DFT results

When a two-dimensional crystal of SiSbSe₃ is calculated with r2SCAN, the cell length a is 6.725 Å and the out-of-plane distance between the outermost atoms is 3.677 Å. When Li substituting for S in GaS (space group R3̄m) (1 in every 14 substituted) is calculated with r2SCAN+D3(BJ), the calculated largest energy gap near the Fermi level is 0.928 eV and the calculated ε(lowest unoccupied) − ε(highest occupied) is 0.000 eV. When GaS (3-layer polytype, R-3m) is measured, the band gap is 2.55 eV (film, room-temperature photoluminescence). When the (101) surface of Cr2Rh3Zn (space group P4/mmm) (5.7 Å film) is calculated with PBEsol+DMFT, the largest persistent d-electron local moment in the paramagnet is 4.264 μ_B and the instantaneous d-shell moment (maximum over sites) is 4.367 μ_B. When InGaPSb(112̄0) (space group P3m1) (6.3 Å thick film) is calculated with r2SCAN+D3(BJ), the conduction band minimum below the vacuum level is 4.6 eV. When Ag₃Cd₂BiO₆(010) (space group C2/m) (5.1 Å thick film) is calculated with WC (remark: doubtful: the gap is so narrow that the bands may be crossed or inverted), the calculated bandgap is 0.1 eV. We ran r2SCAN on the (11-20) surface of FeCo7 (space group P-6m2) (4.9 Å film) and found that its magnetic moment is 2.0 Bohr magnetons per atom. We ran HSE06 on a (001)-oriented film of Ta₂W (approximately 10 Å thick, with Ti on the outermost Ta sites) and found that its calculated bandgap is 0.0 eV. We ran AM05 on cubic ReO₃ (space group Pm3̄m) and found that its electronic density of states near the Fermi level (within about 0.4 eV) is 0.234 states/eV per atom. We ran r2SCAN+rVV10 on Pd substituting for Li in ilmenite-type LiNbO₃ (space group R3̄) (1 in every 8 substituted) and found that its net spin magnetisation per cell is 1 μ_B and its largest single-site spin moment (m_max) is 0.809 μ_B. When Cu₂CoRhAl₇ (space group C2) is calculated with PET-OMat-S (machine-learned potential), the heat of formation is -0.4 eV per atom. When IrCo₂Al(110) (space group P4/mmm) (5.5 Å thick film) is calculated with PBEsol, the work function φ is 4.9 eV. When HfZr₂TiN₄(010) (space group C2/m) (6.3 Å thick film) is calculated with HSE06 (remark: doubtful: it includes the strain energy of another functional's geometry), the surface energy is 2.9 J/m². When the (110) surface of Ag8In3 (space group C2/m) (7.4 Å film) is calculated with r2SCAN, the nearest-neighbor distance averaged over all atoms is 2.768 Å, the height difference between the highest and lowest nuclei in the film is 6.660 Å and the shortest interatomic distance is 2.685 Å. When Sc₃Fe₄Ge₂Si₂ (space group Immm) is calculated with HSE06 (remark: not the ground state), the electronic density of states near the Fermi level (within about 0.4 eV) is 0.330 states/eV per atom, the spin polarization near EF is -20.09 % and the largest single-site spin moment (m_max) is 3.015 μ_B. We ran rSCAN on ADP (H₆PNO₄) (space group I4̄2d) and found that its calculated largest energy gap near the Fermi level is 6.268 eV and its calculated ε(lowest unoccupied) − ε(highest occupied) is 6.268 eV. When it is measured, the optical gap is 6.8 eV (approximate one-photon absorption edge). When Nb₂CSe₂ (space group R3̄m) is calculated with rev-vdW-DF2 (remark: without LO-TO splitting), the highest optical phonon frequency at Γ is 567 1/cm. When the (100) surface of RbNaSe (space group P4/nmm) (12.0 Å film) is calculated with MGGAC, the valence band maximum below the vacuum level is 4.1 eV. We ran rVV10 on a neutral Ta antisite on the Sn site (site 2 of 2) in Ta₂Sn₂S₇Se (space group P3m1) (supercell size: 48 atoms) and found that its electronic density of states near the Fermi level (within about 0.4 eV) is 0.387 states/eV per atom. We ran SevenNet-l3i5 (machine-learned potential) on BaNiRuGe₂(100) (space group I4̄m2) (4.0 Å thick film) and found that its surface energy is 0.9 J/m². When Ni substituting for Ag (site 3 of 5) in Ag5In3 (space group P3m1) (1 in 20) is calculated with r2SCAN, the electronic density of states near the Fermi level (within about 0.4 eV) is 0.368 states/eV per atom. When Fr₂VOF₅ (space group I4mm) is calculated with HSE06, the calculated bandgap is 4.9 eV. When IrSbAs(001) (space group P2₁/c) (14.7 Å thick film) is calculated with r2SCAN, the nearest-neighbor distance averaged over all atoms is 2.481 Å, the height difference between the highest and lowest nuclei in the film is 12.90 Å and the shortest interatomic distance is 2.364 Å. When a neutral Mo antisite on the Sc site in Sc₂MoAl₃ (space group R3̄m) (supercell size: 24 atoms) is calculated with r2SCAN, the electronic density of states near the Fermi level (within about 0.4 eV) is 0.666 states/eV per atom. When Ag substituting for Sr in orthorhombic SrCuO₂ (1 in every 8 substituted) is calculated with PBEsol, the electronic density of states near the Fermi level (within about 0.4 eV) is 0.170 states/eV per atom. When Mn₃TeO₈ (space group P2) is calculated with PBEsol, the electronic density of states near the Fermi level (within about 0.4 eV) is 0.311 states/eV per atom, the spin polarization near EF is -1.52 % and the largest single-site spin moment (m_max) is 2.688 μ_B. When TaRu₃Ge₂(110) (space group P4/mmm) (8.5 Å thick film) is calculated with r2SCAN, the nearest-neighbor distance averaged over all atoms is 2.582 Å, the height difference between the highest and lowest nuclei in the film is 6.805 Å and the shortest interatomic distance is 2.497 Å. We ran rev-vdW-DF2 on a neutral As vacancy (8-fold site) in Ca₂CdAs₂ (space group Cmc2₁) (supercell size: 30 atoms) (remark: doubtful: the moment doesn't fit the electron count, so bands are partly filled on this k-mesh) and found that its net spin magnetisation per cell is 0.857 μ_B and its largest single-site spin moment (m_max) is 0.063 μ_B. When Ba substituting for Sr (9-fold site) in Sr₅MgZn₂ (space group Fmmm) (1 in every 20 substituted) is calculated with PBEsol, the cell length a is 12.17 Å, the lattice constant b is 12.28 Å, the lattice parameter c is 15.79 Å, the mean dopant–neighbour distance over the 9 closest atoms is 3.740 Å and the relative variation of the volume per atom is 0.647 %. We ran r2SCAN on a two-dimensional crystal of Sn₂InSbTe₅ (space group P2₁) (2-layer) and found that its conduction band minimum below the vacuum level is 3.6 eV. When Li substituting for Na (11-fold site) in Na3CoO2 (space group P42/mnm) (1 in 24) is calculated with HSE06, the cell length a is 9.314 Å, the lattice parameter c is 4.626 Å, the mean dopant–neighbour distance over the 2 closest atoms is 1.904 Å and the relative variation of the volume per atom is -1.018 %. We ran r2SCAN on a neutral Rh vacancy in TaRhCu₄ (space group F4̄3m) (24-atom supercell, elemental reference states) and found that its E_f is 3.5 eV. We ran LDA on Pb₄CdS₅(100) (space group Immm) (8.2 Å thick film) and found that its valence band maximum below the vacuum level is 4.9 eV.